Calculated properties

Task: estimate the GGA-PBEsol result for GaAl₂InSb₃As in Pm, #6 (biaxial ε∥ = -1%, (001) plane).
Answer: volume 28.4 Å^3/atom

When unstrained WO3 (P6/mmm) is measured, the volume is 14.99 Å³/atom (diffraction).
Q: What does r²SCAN give for h-tungstic oxide in P6/mmm, #191 (biaxial ε∥ = +2%, (11-20) plane)?
A: The volume is 15.6 Å^3/atom.